| formula | space group | case | theory | calculated E_gap [eV] | experiment |
|---|---|---|---|---|---|
| ordered Ga0.5Al0.5N | #156 | - | DFT (PBE) | 2.92 | - |
| LuAl3O6 | #146 | - | HSE06@PBE | 6.81 | - |
| SnGe6C | P3m1 | +1% uniaxial strain along [0001] | MS2 | 0.00 | - |
| AlB3N4 | #44 | at 1.5 GPa | r2SCAN+rVV10 | 3.47 | - |
| Cs2AgAlF6 | #225 | - | HSE06@PBE | 5.62 | - |
| Ga2Al3As3Sb2 | #160 | +2% biaxial strain in the (11-20) plane | DFT (LDA) | 0.00 | - |
| anatase titanium dioxide | #141 | - | GW (G0W0 from PBEsol) | 3.67 | band gap = 3.2 eV (anatase, bulk) |
| ordered AlP0.5Sb0.5 | #160 | -0.8% biaxial strain in the (0001) plane | hybrid DFT (HSE06) | 1.07 | - |
| ordered ZnS0.5Se0.5 | #115 | - | HSE06@PBE | 2.68 | - |
| cinnabar (HgS) | P3221 | - | GW (G0W0 from PBE) | 1.98 | band gap = 2.0 eV |
| VSnS4 | #10 | - | DFT (PBE) | 0.00 | - |
| CdMg5O6 | - | 2D sheet | DFT (PBEsol) | 1.99 | - |
| RhIrAl2 | #123 | - | r2SCAN+rVV10 | 0.00 | - |
| cubic cesium tin iodide | #221 | - | HSE06@PBE | 0.62 | - |
| CsAsTe2 | #127 | - | DFT (PBEsol) | 0.00 | - |
| β-germanium nitride | - | +2.4% uniaxial strain along [0001] | DFT (PBEsol) | 1.58 | - |